Computed values

With r2SCAN meta-GGA, we obtain for Cd3BeS2Se2 in R3m a formation energy of -0.79 eV atom⁻¹.
With PET-OMat-S (machine-learned potential), we obtain for rhombohedral CaPdO<sub>3</sub> in R-3 (remark: without LO-TO splitting) a highest optical phonon frequency at Γ of 620 1/cm.
Calculations on tetragonal MgHgS<sub>2</sub> in P-4m2 (-1% uniaxial strain along [100]) with PET-OMAD-S (machine-learned potential) yield a cell volume per atom of 23.7 Å³/atom.
With r2SCAN meta-GGA, we obtain for trigonal BaBe<sub>2</sub>P<sub>2</sub> in P-3m1 a density ρ of 3.825 g/cc, an average nearest-neighbor distance of 2.414 Å, an a-axis lattice constant of 3.866 Å, a cell parameter along the c axis of 7.287 Å and an average Ba-site bond length (6 nearest neighbors) of 3.157 Å.
With DFT (PBEsol), we obtain for CdTi2Mo in P4/mmm an intrinsic resistivity at 300 K of 33.6 μΩ cm.
With DFT (PBEsol), we obtain for Pb2Nb2O7 in Cmc21 a theoretical band-gap energy of 2.44 eV.
Calculations on monoclinic lead(IV) chloride in C2/c (at 3 GPa) with MACE-MPA-0+D3(BJ) (machine-learned potential) (remark: without LO-TO splitting) yield a highest optical phonon frequency at Γ of 318 1/cm.
With rVV10, we obtain for monoclinic chlorine monofluoride in P2<sub>1</sub>/c (at 1.5 GPa) a lowest optical-branch frequency at the BZ center (negative for an imaginary mode) of 63.68 1/cm.
With MACE-MPA-0 (machine-learned potential), we obtain for rhombohedral Sr<sub>2</sub>CuZn in R3m a bulk elastic modulus of 20 GPa.
With r2SCAN meta-GGA, we obtain for monoclinic Cu8NbTaTi2 in C2/m, No. 12 a shortest Ta–neighbor distance in the first coordination shell of 2.542 Å and a maximum distance from Ta to its first-shell neighbors of 2.759 Å.
In experiments on Mo3Pt (A15, Pm-3n), the band gap is 0 eV (a metal, no gap). Calculations on monoclinic Mo<sub>3</sub>Pt in P2/m with HSE12s yield a theoretical band-gap energy of 0.00 eV.
With MVS, we obtain for tetragonal Cu<sub>2</sub>GaScS<sub>4</sub> in I-42m (on the lattice of Cu2GaAlS4) a theoretical lowest direct bandgap of 1.744 eV.
With MACE-MPA-0+D3(BJ) (machine-learned potential), we obtain for rhombohedral In<sub>2</sub>Ga<sub>3</sub>P<sub>3</sub>As<sub>2</sub> in R3m (+1.5% biaxial strain in the (11-20) plane) a cell volume per atom of 24.0 Å³/atom.
Calculations on trigonal PdPt<sub>3</sub>S<sub>8</sub> in P-3m1 with HSE06+D3(BJ) (remark: doubtful: it includes the strain energy of another functional's geometry) yield a mixing energy relative to PdS<sub>2</sub> and PtS<sub>2</sub> in the P-3m1 structure of 2.772 meV atom⁻¹.
Calculations on orthorhombic CrWN<sub>2</sub> in Pmm2 with r2SCAN meta-GGA yield a bulk elastic modulus of 376 GPa.
Calculations on tetragonal Sr<sub>2</sub>Cu in I4/mcm with DFT (PBEsol) yield a lowest optical-branch frequency at the BZ center (negative for an imaginary mode) of -44.08 1/cm.
Calculations on tetragonal CoCuAl in P4/nmm with SevenNet-0 (machine-learned potential) (remark: without LO-TO splitting) yield a highest optical phonon frequency at Γ of 318 1/cm.
Calculations on ScIr2Ga4 in R-3m with SevenNet-0 (machine-learned potential) yield a lowest optical-branch frequency at the BZ center (negative for an imaginary mode) of 53.61 1/cm.
Calculations on monoclinic LaAg<sub>3</sub>Zn in Cm with r2SCAN+SOC yield a formation energy of -0.22 eV atom⁻¹.
Calculations on monoclinic Ag<sub>2</sub>In<sub>2</sub>TeSe<sub>3</sub> in C2 with HISS yield a cell volume per atom of 29.3 Å³/atom.
With MACE-MPA-0 (machine-learned potential), we obtain for trigonal Ca<sub>2</sub>SnS<sub>3</sub> in P-3m1 a lowest optical-branch frequency at the BZ center (negative for an imaginary mode) of 58.58 1/cm.
In experiments on unstrained ZnSe (F-43m), the band gap is 2.71 eV (298 K). With HSE06 hybrid DFT, we obtain for zinc(II) selenide (+2.25% shear strain between [110] and [001]) a theoretical band-gap energy of 2.36 eV.
Calculations on Hf3TiCN3 in Pm-3m with PET-OMAD-S (machine-learned potential) yield a cell volume per atom of 11.2 Å³/atom.
Calculations on rhombohedral Sn<sub>3</sub>Si<sub>5</sub> in R3m with optB88-vdW (remark: doubtful: it includes the strain energy of another functional's geometry) yield a formation energy of 0.17 eV atom⁻¹.
With HISS, we obtain for orthorhombic Al<sub>4</sub>P<sub>2</sub>AsSb in Pmm2 a cell volume per atom of 22.8 Å³/atom.
When Cu3N (Pm-3m) is measured, the volume is 13.87 Å³/atom (diffraction). Calculations on cubic copper(I) nitride in Pm-3m with r2SCAN meta-GGA yield a cell volume per atom of 13.6 Å³/atom.
Calculations on monoclinic Si<sub>4</sub>GeSn<sub>3</sub> in P2 with BEEF-vdW yield a cell volume per atom of 26.5 Å³/atom.
Calculations on tetragonal MgHf<sub>2</sub>Zn in P4mm with HSE06 hybrid DFT yield a cell volume per atom of 20.4 Å³/atom.
With DFT (PBEsol), we obtain for W2Ru3Ir3 in P-6m2 (remark: without LO-TO splitting) a highest optical phonon frequency at Γ of 249 1/cm.
With r2SCAN meta-GGA, we obtain for hexagonal Nb<sub>4</sub>AlSiN<sub>2</sub> in P-6m2 an intrinsic resistivity at 300 K of 86.0 μΩ cm.
Calculations on NbW3 in P4/mmm with DFT (PBEsol) yield an elastic stiffness c13 of 189.0 GPa, an elastic stiffness c33 of 489.0 GPa, an elastic stiffness c44 of 117.4 GPa, a Poisson's ratio (Hill) of 0.305, a longitudinal wave velocity of the polycrystalline aggregate of 5.271 km/s and a transverse elastic wave velocity in the polycrystal of 2.792 km/s.
Calculations on trigonal ZnCd<sub>2</sub>Te<sub>3</sub> in P3m1 with PET-OMat-S (machine-learned potential) yield a cell volume per atom of 34.1 Å³/atom.